Q: What does r²SCAN give for Co₃MnS₈ (R3̄, #148)?
A: The formation energy from the elements is -0.49 eV/atom.

Task: estimate the r²SCAN result for yellow thallium iodide.
Answer: magnetic moment 0.00 Bohr magnetons per atom

Q: What does GGA-PBE give for WReB (P6̄2m, #189) (no spin)?
A: The shear elastic modulus is 157 GPa and the Young's modulus is 410 GPa.

Task: estimate the GW (G₀W₀@r2SCAN) result for BeHCl (Cmc2₁, #36) (start: r²SCAN).
Answer: calculated energy gap 8.74 eV

Q: What does GGA-PBE give for Ir3Sn7 (Im-3m)?
A: The volume per atom is 21.5 Å³ per atom.
When it is measured, the volume is 20.45 Å³/atom (diffraction).

Q: What does r2SCAN+rVV10 give for PbCdTe₂ (P2₁2₁2₁, #19)?
A: The crystallographic density D_x is 7.15 g/cm3 and the cohesive energy (E_coh) is 2.79 eV/atom.

Q: What does r2SCAN+rVV10 give for Tl₂AgVO₄ (P2₁/m, #11)?
A: The magnetic moment is 0.00 Bohr magnetons per atom.

Q: What does r²SCAN give for Ca2(BH4)3Cl (C2221)?
A: The magnetic moment is 0.00 Bohr magnetons per atom.

Q: What does r²SCAN give for CoIrBeSi (F-43m)?
A: The volume per atom is 10.8 Å³ per atom.

Task: estimate the r2SCAN+D4 result for BiAsTe3 (R3m).
Answer: crystallographic density D_x 6.96 g/cm3 and energy above the convex hull of competing phases 34 meV per atom

Task: estimate the rev-vdW-DF2 result for PdGeI6 (R-3).
Answer: crystallographic density D_x 5.15 g/cm3 and energy above the convex hull of competing phases 64 meV per atom

Task: estimate the r2SCAN+U result for KPdCrF₆ (P4₂/mmc, #131).
Answer: crystallographic density D_x 3.83 g/cm3 and energy above the convex hull of competing phases 32 meV per atom